NaAlAsH (space group P63mc), +2% uniaxial strain along [11-20], other dimensions held by hybrid DFT (HSE06) -> calculated smallest direct gap 3.183 eV
Cs2HgGeSe4 (space group I-42m), -3.6% uniaxial strain along [110], other dimensions held by hybrid DFT (HSE06) -> calculated smallest direct gap 2.539 eV
GaO4P (space group No. 82), uniaxially strained by +1.5% along [110] by DSH -> calculated smallest direct gap 10.02 eV; vs lab value: unstrained GaO4P (P3121): band gap 7.1 eV
LaCu2InO4 (space group P-3m1), -3% biaxial strain in the (0001) plane by hybrid DFT (HSE06) -> calculated smallest direct gap 2.695 eV, energy relative to the unstrained cell 15.95 meV/atom, mean in-plane stress, positive in tension -5.470 GPa
Cl4InK2Rb (space group No. 10) by DFT (PBEsol) -> calculated smallest direct gap 3.395 eV
Au3SSe3V (space group No. 160) by DD-r²SCANH -> calculated smallest direct gap 1.612 eV
MgV2O6 (space group C2/m), at 16 GPa by hybrid DFT (HSE06) -> calculated smallest direct gap 3.941 eV
AgCd2GaS4 (space group No. 121) by DD-r²SCANH -> calculated smallest direct gap 2.543 eV; vs lab value: AgCd2GaS4 (Pmn21): band gap 2.28 eV (single crystal, 297 K, optical absorption edge)